First-principles data

Within PET-OMat-S (machine-learned potential), Al2NP [P-4m2] is found to have a bulk modulus K of 120 GPa.

Within PET-OMat-S (machine-learned potential), Ni3IrCo4 [C222] is found to have a ΔH$_{f}$ of 0.0 eV/atom.

Sc$_{4}$TiVPd$_{6}$ [C2/m] was studied in PBEsol+SOC, where its DOS near E$_{F}$ (about ±0.4 eV) equals 0.932 states/eV per atom, its maximum site-projected spin moment equals 2.303 μ_B and its largest magnitude of the atomic orbital moment μ$_{L}$ equals 0.022 μ_B.

Sc$_{6}$O [P$\bar{3}$1m] (at 1.5 GPa) was studied in SCAN+rVV10, where its DOS near E$_{F}$ (about ±0.2 eV) equals 1.402 states/eV per atom.

CoPt$_{8}$ [I4/mmm] (+0.75% (001) biaxial strain) was studied in r2SCAN, where its magnetic moment equals 0.5 μ_B/atom.

Within HSE12, RuCu [P4mm] is found to have a DOS near E$_{F}$ (about ±0.2 eV) of 0.486 states/eV per atom.

Within LDA, HgNi [Pm$\bar{3}$m] (constrained to the AuNi lattice) is found to have a magnetic moment of 0.0 μ_B/atom.

NaCa$_{2}$SbO [P4/mmm] was studied in r2SCAN+D3(BJ), where its ΔH$_{f}$ equals -1.9 eV/atom.

CdZn3Te4 [P-4m2] (+1.6% biaxial strain in the (001) plane, other dimensions held) was studied in PBEsol (remark: doubtful), where its low-frequency dielectric constant equals 12.

ordered Hg$_{0.25}$Zn$_{0.75}$Se$_{0.25}$Te$_{0.75}$ [Pmm2] (+1.12% shear, axes [100] and [010]) was studied in HSE06, where its average nearest-neighbor distance equals 2.607 Å, its smallest first-neighbour distance of tellurium equals 2.653 Å and its first-shell Te bond distance (max.) equals 2.802 Å.

ordered Cs$_{0.5}$K$_{0.5}$HBr$_{2}$ [I422] was studied in PBEsol, where its bulk modulus K equals 12 GPa.

Cd2Cl3Br [Pmm2] was studied in rVV10 (remark: doubtful), where its hole eff. mass (directional harmonic avg.) equals 4.426 m_e.

Pd$_{2}$PtCu [P4/mmm] was studied in HSE06, where its C13 equals 150.9 GPa, its C33 equals 213.3 GPa, its C44 equals 75.12 GPa, its Voigt-Reuss-Hill Poisson ratio ν$_{VRH}$ equals 0.379, its polycrystalline P-wave velocity equals 4.244 km s⁻¹ and its polycrystalline shear wave velocity equals 1.873 km s⁻¹.

Within HSE06+BSE, YGaF$_{6}$ [Fm$\bar{3}$m] is found to have an E$_{b}$^exc of the direct-exciton ground state of 2.218 eV, a first bright exciton energy E$_{X}$ of 7.317 eV and a n at 589 nm including e–h interaction of 1.488.

Within MEAM (force field), Co$_{7}$Al [Fm$\bar{3}$m] (+1.5% [001] uniaxial strain) is found to have a V/N of 12 A^3/atom.

NaO3 [P21] (-0.5% uniaxial strain along [001]) was studied in HSE06 (remark: doubtful: it relaxed to a cell whose proportions differ from the given one's by over 8%), where its V/N equals 14 A^3/atom. As measured, unstrained NaO3 (Imm2) has a volume of 13.33 Å³/atom (diffraction).

Within OFR2, SrCaMgPSb [Cmc21] is found to have a hole eff. mass (directional harmonic avg.) of 0.513 m_e.

Within r2SCAN+rVV10, Y$_{2}$Pt$_{6}$B [Fm$\bar{3}$m] (constrained to the Y$_{2}$Ni$_{6}$B lattice) is found to have a theoretical band-gap energy of 0.0 eV.

Within HSE06, Rb$_{3}$CdH$_{5}$ [I4/mcm] (+1.6% (001) biaxial strain) is found to have a theoretical min. direct gap of 4.240 eV.

YScAlN$_{3}$ [P3m1] (+0.8% [1$\bar{1}$00] uniaxial strain) was studied in N12, where its V/N equals 11 A^3/atom.

ScZrNi$_{2}$ [Fm$\bar{3}$m] (constrained to the ScZrRu$_{2}$ lattice) was studied in TM, where its DOS near E$_{F}$ (about ±0.2 eV) equals 0.924 states/eV per atom, its ⟨v$_{F}$⟩ equals 3.860 10⁵ m/s and its maximum site-projected spin moment equals 0.000 μ_B.

Within PBEsol, Hf$_{5}$Te [C2/m] (remark: without LO-TO splitting) is found to have a top zone-centre optical mode of 147 cm-1.

BaCuSn$_{3}$ [I4mm] (-1% (100) biaxial strain) was studied in r2SCAN+SOC, where its DOS near E$_{F}$ (about ±0.2 eV) equals 0.244 states/eV per atom.

Within HSE06, MgRh$_{5}$ [P$\bar{6}$2m] (-1% (0001) biaxial strain) is found to have a theoretical band-gap energy of 0.0 eV.

FrRbSeS$_{3}$ [Cm] was studied in HSE06 (remark: doubtful: it includes the strain energy of another functional's geometry), where its ΔH$_{f}$ equals -0.5 eV/atom.

Within PBEsol, K4BeAs2 [R-3m] (remark: doubtful) is found to have a low-frequency dielectric constant of 9.

AlB$_{2}$N$_{3}$ [Imm2] was studied in PBEsol, where its V/N equals 7 A^3/atom.

TiCr$_{5}$ [C2/m] was studied in BLYP, where its ΔH$_{f}$ equals 0.0 eV/atom.

Hf$_{2}$ZrZn$_{3}$Al$_{6}$ [C2/m] was studied in PET-MAD-S 1.6 (machine-learned potential), where its ΔH$_{f}$ equals -0.4 eV/atom.

NbVN$_{2}$ [Imm2] (+1.2% [001] uniaxial strain) was studied in PBEsol (remark: doubtful), where its orientationally averaged unscreened plasma frequency equals 1.678 eV.

AgCd$_{2}$GaSe$_{3}$S [Cm] was studied in PBEsol, where its ΔH$_{f}$ equals -0.5 eV/atom.

Within PBE0-1/3, CsYCdCl6 [P312] is found to have a V/N of 36 A^3/atom.